Calculated properties

Task: estimate the r²SCAN+rVV10 result for Sc2VTe5 (space group C2/m, no. 12).
Answer: density 5.68 g/cm³, energy above competing phases 44 meV/atom and cohesive energy 4.30 eV/atom

Task: estimate the r2SCAN result for BaZnSb2O5 (space group Pnma).
Answer: theoretical least direct gap 2.06 eV

Task: estimate the the RPA on formation and cohesion (on r²SCAN's orbitals) result for Ba2HfO4 (space group I4/mmm).
Answer: formation energy by the RPA -3.45 eV per atom and cohesive energy by the RPA 6.27 eV per atom

Task: estimate the r²SCAN+rVV10 result for ScInHfS5 (space group P-1).
Answer: density 4.49 g/cm³, energy above competing phases 40 meV/atom and cohesive energy 5.19 eV/atom

Q: What does r2SCAN give for SrCuZnF7 (space group Imma)?
A: The formation energy is -2.69 eV/atom.

Q: What does AMSET (on r²SCAN's bands) give for CdZnSe2 (space group P-4m2) (light: lamp, lifetime: 1, gap: HSE06, bands: semilocal, shift: 0.07) (remark: with an input set by hand)?
A: The mobility of electrons in the cell is 466.5 cm²/(V s) and the mobility of holes in the cell is 33.0 cm²/(V s).

Q: What does r²SCAN+rVV10 give for TiMnOsAl (space group F-43m, no. 216)?
A: The net magnetic moment is 0.00 μB/atom.

Q: What does r2SCAN give for CrV2O7 (space group C2/c, no. 15)?
A: The formation energy is -2.34 eV/atom.

Task: estimate the r2SCAN result for SrNbWO6 (space group P4/nmm, no. 129).
Answer: net magnetic moment 0.00 μB/atom

Q: What does HSE06 fit to orders give for Mn4Fe6O15 (space group C2/c, no. 15) (transition: Néel)?
A: The mean-field Néel temperature by the fit to orders in HSE06 is 840 K, the Curie-Weiss temperature by the fit to orders in HSE06 is -729 K, the magnon bandwidth by the fit to orders in HSE06 is 106 meV and the magnon speed by the fit to orders in HSE06 is 19.8 km/s.

Q: What does r2SCAN give for BN (space group R3m, no. 160)?
A: The electronic permittivity by r2SCAN is 4.44.
When BN (F-43m) is measured, the electronic permittivity is 4.46.

Task: estimate the r2SCAN result for Zr2TaW2C3 (space group I4/mmm, no. 139).
Answer: shear modulus 162.6 GPa and Young's modulus 405 GPa